compound & space group & case & functional & remark & highest zone-center phonon [cm-1] & experiment \\
\hline
Sn2GeSi9 & P3m1 & -1.2% uniaxial strain along [0001] & r2SCAN meta-GGA & without LO-TO splitting & 488 & - \\
MgZrRhZn & F-43m & - & PET-OMat-S (machine-learned potential) & without LO-TO splitting & 261 & - \\
Ti3BC3 & P4/mmm & - & DFT (PBEsol) & without LO-TO splitting & 1335 & - \\
Pb5Se4Te & R-3m & -1% biaxial strain in the (0001) plane & SevenNet-0 (machine-learned potential) & without LO-TO splitting & 138 & - \\
thortveitite-type indium disilicate & - & -2% axial strain in the [001] direction & PET-MAD-S 1.6 (machine-learned potential) & without LO-TO splitting & 1132 & unstrained In2Si2O7 (C2/m): highest zone-centre phonon 1175 cm⁻¹ (infrared spectroscopy) \\
Ga2Al2P3Sb & R3m & - & PET-MAD-S 1.6 (machine-learned potential) & without LO-TO splitting & 448 & - \\
ordered WS0.75Se1.25 & P3m1 & +2.4% isotropic strain within the (0001) plane & GFN1-xTB (tight binding) & without LO-TO splitting & 406 & - \\
ZrNbAs & I4/mmm & in the ZrNbSb lattice & r2SCAN meta-GGA & without LO-TO splitting & 218 & - \\
SrPdZn4 & F-43m & - & DFT (PBEsol) & without LO-TO splitting & 258 & - \\
V4MoC4 & I4/m & - & r2SCAN meta-GGA & without LO-TO splitting & 735 & - \\
InGaBAlP4 & Pm & -3.6% uniaxial strain along [001] & MACE-MPA-0 (machine-learned potential) & without LO-TO splitting & 521 & - \\
K2RbBiF6 & R3 & +2% biaxial strain in the (11-20) plane & DFT (PBEsol) & without LO-TO splitting & 413 & - \\